First-principles data

We ran PBE on Al(Si) (6-fold site) in tetragonal Si₃N₄ [I4₁/amd, #141] (1 out of 12) (remark: doubtful: the moment doesn't fit the electron count, so bands are partly filled on this k-mesh) and found that its total magnetic moment per cell is 0.503 μ_B and its largest single-site spin moment (m_max) is 0.062 μ_B.

When a sheet of PbIBr is calculated with PET-OMat-S (machine-learned potential), the highest Γ-point phonon frequency of the simulation cell is 124.7 cm^-1.

We ran LDA on monoclinic VTaF(010) surface [Cm, #8] (d_slab = 7.6 Å) and found that its γ_surf is 1.87 J m-2.

We ran PBEsol on antiferrodistortive TiSrO₃(100) surface (d_slab = 11.1 Å) and found that its IP is 6.22 eV. Measurements on TiSrO3 (cubic perovskite, Pm-3m) find an ionisation energy of 7.5 eV ((001) face, photoelectron spectroscopy).

When neutral Ni(Cu) in tetragonal Al₄CuNiW₂ [P4/mmm, #123] (pure-element reservoirs, 32-atom supercell) is calculated with SevenNet-0 (machine-learned potential), the formation enthalpy is -0.52 eV.

We ran r2SCAN on NbP [I41md] and found that its lattice constant a is 3.339 Å and its unit cell dimension c is 11.46 Å. In the lab, it shows a = 3.34, c = 11.408 Å (β).

We ran PBE0@PBE on spinel Y2CdSe4 [Fd-3m] and found that its calculated bandgap energy is 2.17 eV.

We ran r2SCAN on N(O) (site 5 of 5) in monoclinic VNbO₅ [Cc, #9] (1 out of 20) and found that its total magnetic moment per cell is 1 μ_B and its largest single-site spin moment (m_max) is 0.586 μ_B.

When Mn(Zr) in tetragonal CoTiZrSi₂ [I-4m2, #119] (1 out of 5) is calculated with PBEsol, the lattice constant a is 3.740 Å, the unit cell dimension c is 10.61 Å, the average nearest-neighbor distance at the 16-coordinate dopant site is 3.059 Å and the volume change per atom is -0.738 %.

When orthorhombic Al₈Cu₄NiCoPt₂ [Fmm2, #42] is calculated with PW91, the density of states within about 0.4 eV of the Fermi energy is 0.304 states/eV per atom.

When tetragonal WGeSi(110) surface [I4mm, #107] (d_slab = 6.9 Å) is calculated with PW91, the density of states within about 0.2 eV of the Fermi energy is 0.623 states/eV per atom.

When trigonal PtSeTe [P3m1, #156] is calculated with r2SCAN+D3(BJ)-ATM, the calculated bandgap energy is 0.00 eV.

When the (010) surface of CuAl3 [C2/m] (6.9 Å film) is calculated with PBEsol (remark: doubtful), the density of states within about 0.2 eV of the Fermi energy is 0.412 states/eV per atom.

We ran LDA (VWN) on orthorhombic TiSi(010) surface [Cmmm, #65] (d_slab = 10.3 Å) and found that its density of states within about 0.2 eV of the Fermi energy is 0.734 states/eV per atom.

We ran PBEsol on Ga(Al) in cubic AlV₃ [Pm-3n, #223] (Ga doping level: 25%) (remark: doubtful) and found that its density of states within about 0.4 eV of the Fermi energy is 1.475 states/eV per atom, its spin polarization near the Fermi level is -3.14 % and its total magnetic moment per cell is 1.889 μ_B.

When neutral V(Ge) (site 2 of 2) in rhombohedral Si₂CGe [R3m, #160] (simulation box of 32 atoms) is calculated with SCAN (remark: doubtful: the average over energy may be far from the value at the Fermi level itself, and can even change the other way), the density of states within about 0.4 eV of the Fermi energy is 0.148 states/eV per atom.

When hexagonal GaCoHf [P-62m, #189] is calculated with LDA (remark: doubtful: it includes the strain energy of another functional's geometry), the heat of formation is -0.63 eV atom⁻¹.

When tetragonal NiCoHfSi₂(100) surface [I-4m2, #119] (d_slab = 5.6 Å) is calculated with LDA, the calculated bandgap energy is 0.00 eV.

When cubic Li₂S is calculated with PBE, the static dielectric constant ε0 is 7.8.

When a nanosheet of hexagonal NbSe₂ [P6₃/mmc, #194] (2 layers thick) is calculated with PBE, the density of states within about 0.2 eV of the Fermi energy is 0.853 states/eV per atom.

We ran PBEsol on orthorhombic GaInCdSe₄ [P222, #16] and found that its volumetric mass density is 5.414 g/cc, its average distance from each atom to its closest neighbor is 2.486 Å, its lattice constant a is 5.474 Å, its unit-cell edge length b is 5.782 Å, its unit cell dimension c is 5.938 Å and its In–neighbour distance averaged over the 4 closest atoms is 2.608 Å.

When monoclinic ZrHfSe₂Te₂ [P2/m, #10] is calculated with PBE+D3(BJ), the heat of formation is -1.09 eV atom⁻¹.

When the (11-20) surface of In2PAs [R3m] (4.3 Å film) is calculated with PET-OMAD-S (machine-learned potential), the γ_surf is 0.52 J m-2.

We ran GFN1-xTB (tight binding) on InAl2P2As [P3m1] and found that its GH is 26.58 GPa, its VRH-averaged elastic modulus E is 70.45 GPa, its elastic stiffness coefficient c11 is 106.4 GPa, its elastic stiffness coefficient c12 is 53.39 GPa, its elastic stiffness coefficient c13 is 43.54 GPa and its elastic stiffness coefficient c33 is 111.4 GPa.

We ran PBE0@PBE on a nanosheet of rhombohedral WSSe [R3m, #160] (2 layers thick) (remark: doubtful) and found that its conduction band minimum below the vacuum level is 3.98 eV.

When the (110) surface of Pb2TeSe [Pmc21] (6.4 Å film) is calculated with LDA, the conduction band minimum below the vacuum level is 3.85 eV.

We ran r2SCAN on trigonal ZnCdSeTe [P3m1, #156] and found that its highest Γ-point phonon frequency of the simulation cell is 190.8 cm^-1.

When C54 TiGe2 [Fddd] is calculated with PBE, the volume is 16.2 Å³ per atom. Experiment gives it a volume of 15.97 Å³/atom (diffraction).

We ran r2SCAN on rhombohedral Ru₄NbTaTi₂ [R-3m, #166] and found that its density of states within about 0.4 eV of the Fermi energy is 1.058 states/eV per atom.

When monoclinic SiGe [P2₁, #4] is calculated with r2SCAN, the volumetric mass density is 4.283 g/cc, the average distance from each atom to its closest neighbor is 2.413 Å, the lattice constant a is 5.806 Å, the unit-cell edge length b is 6.932 Å, the unit cell dimension c is 5.821 Å and the conventional-cell β is 90.08 deg.

When tetragonal Al₈Cu₂RhCo [P422, #89] is calculated with PET-OMat-S (machine-learned potential), the GH is 14.42 GPa, the VRH-averaged elastic modulus E is 41.21 GPa, the highest Γ-point phonon frequency of the simulation cell is 342.8 cm^-1 and the RhCuAl₄–CoCuAl₄ mixing energy (I422 endmembers as reference) is 0.027 meV atom⁻¹.

We ran LDA (VWN) on tetragonal SnNi₂Sc₂(100) surface [P4/mbm, #127] (d_slab = 10.7 Å) (remark: doubtful: it includes the strain energy of another functional's geometry) and found that its γ_surf is 1.67 J m-2.